First-principles data

Ga2N5Sb2Y (I-4m2); GGA-PBEsol (remark: doubtful); ΔEf -0.04 eV per atom
thallium indium disulfide-II (R-3m); GGA-PBEsol; calculated maximum gap around the Fermi energy 0.347 eV; calculated gap between the highest occupied and lowest unoccupied levels 0.347 eV; vs experimental value: TlInS2 (monoclinic layered, C2/c): band gap = 2.23 eV (300 K, optical measurements)
ordered WSe1.75Te0.25 (Pm), neutral vacancy on the Se sublattice (VSe) (site 4 of 7), 24 atoms/cell; PBE+D3(BJ); calculated maximum gap around the Fermi energy 0.434 eV; calculated gap between the highest occupied and lowest unoccupied levels 0.434 eV
Al2Ga2NPSb2 (P2); r²SCAN; polycrystalline transverse sound velocity 2.725 km s⁻¹; Debye temperature derived from elastic moduli 327.2 K